Computed values

r2SCAN run on hexagonal BaClHO (P6₃mc), at the lattice parameters of BaHOBr (remark: without LO-TO splitting) finished: highest zone-center phonon frequency = 3755 cm-1
PBEsol run on cubic Li-Mg-Zn compound Li₂MgZn (Fm3̄m) finished: density of states within about 0.2 eV of the Fermi level = 0.352 states/eV per atom, mean Fermi velocity = 9.458 10⁵ m/s, shear modulus (Hill average) = 17.79 GPa, Young's modulus (Hill average) = 45.09 GPa, elastic constant C11 = 40.17 GPa, elastic constant C12 = 28.33 GPa
r2SCAN+D3(BJ)-ATM run on orthorhombic ClCsI₄Rb₄ (Immm) finished: computed band gap = 4.4 eV
HSE06 run on trigonal S₃Se₃WZr₂ (P3m1) finished: density of states within about 0.2 eV of the Fermi level = 0.172 states/eV per atom
HISS run on monoclinic cadmium nickel oxide (Cd₅NiO₆) (C2/m) finished: volume = 12 Å³/atom
r2SCAN run on tetragonal barium tungsten selenide (BaWSe₄) (I4₁/amd), (001) biaxial strain, ε = +2% (remark: without LO-TO splitting) finished: highest zone-center phonon frequency = 319 cm-1
PBEsol run on Ti2PtNiGe2 (P-4m2) finished: elastic Debye temperature = 391.9 K
PBEsol run on monoclinic Ag₂Al₂SSe₂Te (C2), (001) biaxial strain, ε = +0.5% (remark: doubtful) finished: mean electronic relative permittivity = 7.578, long-wavelength refractive index (mean over directions) = 2.753
HSE06 run on In2O3 (C2/m), +1.5% uniaxial strain along [100] finished: lattice constant a = 13.89 Å, lattice constant b = 3.276 Å, lattice constant c = 8.240 Å, density = 7.540 g/cm³, mean distance to the nearest neighbour = 2.131 Å, shortest distance from In to its first shell of neighbours = 2.099 Å; vs experiment: unstrained In2O3 (cubic, Ia-3): density 7040 kg/m³
HSEsol run on Al8P7As (P3m1), on the lattice of Ga8P7As finished: computed smallest direct gap = 2.852 eV
PET-OMat-S (machine-learned potential) run on tetragonal Pt-Al-Ga compound PtAl₄Ga (P4/mmm) finished: shear modulus (Hill average) = 43.26 GPa, Young's modulus (Hill average) = 111.5 GPa, elastic constant C11 = 146.7 GPa, elastic constant C12 = 53.18 GPa, elastic constant C13 = 65.25 GPa, elastic constant C33 = 129.7 GPa
rigid-ion Morse (force field) run on Al₂O₄Zn spinel, uniaxial [111] strain of -0.75% finished: volume = 9 Å³/atom; vs experiment: unstrained Al2O4Zn (Fd-3m): volume 9.46 Å³/atom (diffraction)
r2SCAN run on tetragonal strontium titanium antimonide (SrTiSb) (I4/mmm) finished: lowest optical phonon at the zone centre (negative if imaginary) = 79.90 cm⁻¹
PBEsol+D3 run on tetragonal Rb-Mg-Bi compound RbMgBi (P4/nmm) finished: computed band gap = 0.5 eV
r2SCAN run on orthorhombic Ta-Nb-Au-In compound TaNb₂Au₆In₃ (Cmmm) finished: formation energy = -0.1 eV/atom
HSE03 run on Hf6Mo3Tl2In (Cmmm) finished: volume = 20 Å³/atom
PBEsol run on tetragonal potassium gallium selenide (KGaSe₂) (I4/mcm) finished: mean electron effective mass = 0.39 m_e
r2SCAN run on TaNbCuAl3 (R3m), +2% uniaxial strain along [1-100], other dimensions held finished: mean distance to the nearest neighbour = 2.613 Å, shortest distance from Ta to its first shell of neighbours = 2.883 Å, longest distance from Ta to its first shell of neighbours = 3.204 Å
HSE06 run on BeCdGe2As4 (I-4), +2% uniaxial strain along [001] finished: volume = 23 Å³/atom
PBEsol run on trigonal lanthanum gold zinc arsenide (LaAuZnAs₂) (P3m1) finished: formation energy = -0.7 eV/atom
PBEsol run on trigonal Al₃AsSb₂ (P3m1) finished: volume = 27 Å³/atom
PBEsol run on orthorhombic Ru-Pt-Cu-Al compound Ru₂PtCu₂Al₃ (Cmm2) finished: lowest optical phonon at the zone centre (negative if imaginary) = -63.08 cm⁻¹
r2SCAN run on tetragonal vanadium gallium silicide (V₄GaSi) (P4/mmm) finished: formation energy = -0.4 eV/atom
r2SCAN run on rhombohedral Sc-Mn-Fe-Co compound ScMnFe₃Co (R3m) finished: density of states within about 0.4 eV of the Fermi level = 0.811 states/eV per atom, spin polarisation near the Fermi level = -55.88 %, highest zone-centre vibration of the computed cell = 354.9 cm⁻¹, largest spin moment on one atom = 3.754 μB, energy of mixing from ScMnFe4 and ScMnCo4 in the F-43m structure = -65.47 meV/atom
PET-OMat-S (machine-learned potential) run on monoclinic Al₃AsInSb₃ (Cm), pressurized to 2 GPa finished: volume = 29 Å³/atom
SCAN run on Al2AsSb (P-4m2) finished: hole mass (harmonic mean over directions) = 0.213 m_e, shear modulus (Hill average) = 37.64 GPa, Young's modulus (Hill average) = 94.56 GPa, elastic constant C11 = 121.7 GPa, elastic constant C12 = 24.38 GPa
r2SCAN run on tetragonal As₄B₂InSc (I4̄2m) finished: computed smallest direct gap = 0.273 eV
PBEsol+D3(BJ) run on Si5C (I-4m2), at 10 GPa finished: computed band gap = 0.0 eV
HSE06 run on Ag2CdZrS4 (I-42m), -1.5% biaxial strain in the (100) plane, other dimensions held finished: computed smallest direct gap = 2.544 eV, energy relative to the unstrained cell = 4.042 meV/atom, mean in-plane stress, positive in tension = -1.788 GPa
r2SCAN run on monoclinic Mg₃S₂Se₄Zn₃ (Cm) finished: density = 3.855 g/cm³, mean distance to the nearest neighbour = 2.428 Å, lattice constant a = 17.62 Å, lattice constant b = 4.033 Å, lattice constant c = 8.085 Å, β of the conventional cell = 103.3 °
r2SCAN run on SrSnC (P4/nmm) finished: density of states within about 0.2 eV of the Fermi level = 0.291 states/eV per atom, Drude plasma energy (mean over directions) = 2.132 eV, Drude plasma energy (in the basal plane) = 2.231 eV, Drude plasma energy (along c) = 1.921 eV, resistivity times mean free path, ρλ (mean over directions) = 45.15 10⁻¹⁶ Ω m², resistivity times mean free path, ρλ (in the basal plane) = 46.22 10⁻¹⁶ Ω m²
r2SCAN run on tetragonal Ta-Co-Al compound TaCo₄Al₅ (P4/mmm) finished: density of states within about 0.2 eV of the Fermi level = 0.398 states/eV per atom